According to DFT (PBEsol), perovskite calcium ferrate(IV) [Pnma] has a DOS near E$_{F}$ (about ±0.4 eV) of 0.361 states/eV per atom, a spin polarization P close to the Fermi level of -31.91 % and a largest atomic spin magnetic moment of 2.516 μ_B. In the lab, CaFeO3 (Pnma) shows an ordered moment of 3.5 μB (for Fe, the larger of two Fe moments, in a spiral model, at 15 K, by neutron diffraction, on a powder).
At the HSE06 hybrid DFT level, the (11-20) surface of Ti4NiGaN2 [P-6m2] (4.4 Å film) (remark: doubtful: it includes the strain energy of another functional's geometry) shows an E$_{surf}$ of 2.2 J m-2.
At the DFT (PBEsol) level, a Sb-for-Te substitution (SbTe) in Ba2 O1 Te1 [P4/nmm] (12.5% Sb-doped) shows a net spin magnetization integrated over the cell of 1 μ_B and a largest atomic spin magnetic moment of 0.243 μ_B.
According to optB88-vdW, Ge1 La2 Pd2 Si3 [Amm2] (remark: doubtful: it includes the strain energy of another functional's geometry) has a formation energy per atom of -0.8 eV atom⁻¹.
At the PET-MAD-S 1.6 (machine-learned potential) level, a Bi-for-Ge substitution (BiGe) (next to 3 Ge and 1 Si) in ordered Si$_{0.5}$Ge$_{0.5}$ [Cmc2$_{1}$] (sublattice concentration 1/18) shows a substitution energy E$_{sub}$ of 1.0 eV.
At the r2SCAN+D3(BJ) level, a sheet of MgS2C2O6F6 [R-3] (2 layers) shows an ionisation energy of 8.4 eV.
According to SG4, the (001) surface of CuIn4 [P4/nbm] (11.5 Å film) (remark: doubtful: it includes the strain energy of another functional's geometry) has an E$_{surf}$ of 0.5 J m-2.
According to PBEsol+DMFT, Ge1 Mn6 N2 Zn1 [P4/mmm] has a highest long-lived on-site d-electron moment in the paramagnetic (PM) phase of 3.168 μ_B and a largest instantaneous d-shell magnetic moment of 3.413 μ_B.